Within SCAN, the (010) surface plane of aragonite-type lead(II) carbonate (thickness t = 5.2 Å) (remark: doubtful: it includes the strain energy of another functional's geometry) is found to have a γ<sub>surf</sub> of 0.39 J/m².
Within PBE, MgSnGeSiN4 (P1) is found to have a calculated energy gap of 1.63 eV.
The (100) surface plane of ordered Sn<sub>0.5</sub>Ge<sub>0.5</sub> (Pmna) (6.4 Å slab, dangling bonds saturated with H) was studied in PBEsol, where its ionization potential equals 4.63 eV.
The neutral Ga vacancy in ordered Al<sub>0.5</sub>Ga<sub>0.5</sub>N (R-3m) (supercell of 28 atoms) was studied in r²SCAN+rVV10 (remark: doubtful: the moment doesn't fit the electron count, so bands are partly filled on this k-mesh), where its total spin magnetic moment of the cell equals 0.577 μB and its maximum local spin moment equals 0.039 μB.
Within PET-OMat-S (machine-learned potential), a neutral H interstitial defect in rocksalt cadmium monoxide (Cd-rich case, periodic cell with 32 atoms) is found to have a ΔE<sub>f</sub> of 0.45 eV.
The neutral Ru vacancy in marcasite-type ruthenium diphosphide (P-rich case, periodic cell with 24 atoms) was studied in PBEsol, where its ΔE<sub>f</sub> equals 2.35 eV.
The (11-20) surface plane of ilmenite-type lithium metaarsenate (thickness t = 9.6 Å) was studied in HSE06@PBE, where its calculated energy gap equals 4.78 eV.
BiSbSe<sub>3</sub> (R3m) was studied in PET-OMat-S+D3(BJ) (machine-learned potential), where its lowest optical-branch frequency at the BZ center (negative for an imaginary mode) equals 47.74 cm-1.
AlCu<sub>4</sub> (R-3m) was studied in PBE, where its V/N equals 12.7 Å3/atom.
A sheet of BiSb5Se3Te6 (Cm) (1 layer) was studied in PBE+D3(BJ), where its formation energy equals -0.13 eV atom⁻¹.
Within HSE06@PBE, the (11-20) surface plane of NbBiLi<sub>2</sub>O<sub>6</sub> (R-3) (thickness t = 5.1 Å) is found to have an EA of 5.14 eV.
Cu<sub>4</sub>ZnCaO<sub>6</sub> (Pmm2) was studied in r2SCAN, where its electronic DOS in a window of about ±0.4 eV centered on the Fermi energy equals 0.323 states/eV per atom.
Within PBE, TaWCN (Pmm2) is found to have an electronic DOS in a window of about ±0.4 eV centered on the Fermi energy of 0.099 states/eV per atom, a G<sub>Hill</sub> of 257.0 GPa, an E<sub>VRH</sub> of 622.4 GPa and a Poisson's ratio (Hill) of 0.211.
Within PBEsol, the neutral As vacancy in ordered InP<sub>0.5</sub>As<sub>0.5</sub> (P-4m2) (supercell of 32 atoms) (remark: doubtful) is found to have a total spin magnetic moment of the cell of 0.494 μB and a maximum local spin moment of 0.028 μB.
Within SevenNet-0 (machine-learned potential), Cd<sub>2</sub>ZnSb<sub>2</sub>P<sub>4</sub> (P-42m) (remark: doubtful: the cell and its end members may not have kept one structure) is found to have a ΔH<sub>mix</sub> relative to Zn<sub>3</sub>Sb<sub>2</sub>P<sub>4</sub> (P-43m) and Cd<sub>3</sub>Sb<sub>2</sub>P<sub>4</sub> (P-43m) of -9.859 meV atom⁻¹.
Within PBE+D3(BJ), a sheet of BiSb3Te6 (Cm) (1 layer) is found to have a calculated energy gap of 0.80 eV. Experiment gives bulk BiSb3Te6 (alloy, R-3m) a band gap of 0.17 eV (FTIR absorption edge).
A Ni atom occupying an Ir lattice site in A15 IrV<sub>3</sub> (dopant: Ni, 25%) was studied in LAK, where its electronic DOS in a window of about ±0.4 eV centered on the Fermi energy equals 0.807 states/eV per atom.
The (11-20) surface plane of AlGaInP<sub>3</sub> (P3m1) (thickness t = 5.9 Å) was studied in HSE06@PBE, where its calculated energy gap equals 1.20 eV.
Within PBEsol, the neutral In vacancy (site 2 of 2) in bixbyite diindium trioxide (supercell of 40 atoms) is found to have a total spin magnetic moment of the cell of 3 μB and a maximum local spin moment of 0.293 μB.
WMoC2S2 (Cm) was studied in LDA, where its electronic DOS in a window of about ±0.2 eV centered on the Fermi energy equals 0.362 states/eV per atom.
A N atom occupying an O lattice site (next to 1 Hf and 2 Zr) in TiZr<sub>2</sub>HfO<sub>8</sub> (Cmmm) (1 out of 16) was studied in r²SCANh (remark: doubtful), where its calculated widest gap in the density of states around E<sub>F</sub> equals 2.172 eV.
Within PBE, a (100) film of SiO2 (about 8 Å thick) is found to have an ionization potential of 8.65 eV.
Within PBEsol, a neutral Ga antisite on the In site (next to 4 As) in Ga<sub>3</sub>InAs<sub>2</sub>P<sub>2</sub> (Pm) (32-atom supercell, referenced to the pure elements) is found to have a ΔE<sub>f</sub> of -0.39 eV.
Within AM05, ordered Mo<sub>0.5</sub>W<sub>0.5</sub>Si<sub>2</sub> (Cmmm) (remark: doubtful: it includes the strain energy of another functional's geometry) is found to have a formation energy of -0.57 eV atom⁻¹.
Within PBE+D3(BJ), NbW3S8 (Pmm2) is found to have a lattice constant a of 3.191 Å, a lattice parameter b of 11.98 Å and a c-axis lattice parameter of 5.533 Å.
Within LDA, a freestanding sheet of NbYSe<sub>4</sub> (P2/m) (layer count 3) is found to have an electronic DOS in a window of about ±0.2 eV centered on the Fermi energy of 0.193 states/eV per atom.
Within SevenNet-l3i5 (machine-learned potential), FePd (R-3m) is found to have a G<sub>Hill</sub> of 36.99 GPa, an E<sub>VRH</sub> of 104.1 GPa, a C<sub>11</sub> of 276.6 GPa, a C<sub>12</sub> of 172.1 GPa, a C<sub>13</sub> of 154.3 GPa and a C<sub>33</sub> of 198.1 GPa.
Within HSE06@PBE, the (100) surface of monoclinic AlGaO3 (C2/m) (15.7 Å film) is found to have a calculated energy gap of 4.21 eV. When AlGaO3 (alloy, R-3c) is measured, the band gap is 6.45 eV (film, XPS energy-loss onset).
Within PBE, the (11-20) surface of IrPtAu2 (P-6m2) (4.1 Å film) (remark: doubtful) is found to have an electronic DOS in a window of about ±0.2 eV centered on the Fermi energy of 1.247 states/eV per atom.
The (100) surface plane of ordered Ge<sub>0.25</sub>Si<sub>0.75</sub> (C2/m) (12.7 Å slab, dangling bonds saturated with H) was studied in HSE06@PBE, where its ionization potential equals 5.00 eV.
Within PET-OMAD-S (machine-learned potential), a Sn atom occupying an Al lattice site (12-fold site) in Al<sub>11</sub>La<sub>3</sub> (C2/m) (1 out of 22) is found to have a ΔE<sub>sub</sub> of -0.28 eV.
Within r2SCAN, an Al atom occupying a Ge lattice site in GeSi<sub>3</sub>C<sub>3</sub>Sn (P3m1) (1 out of 4) is found to have a ΔE<sub>sub</sub> of 0.14 eV.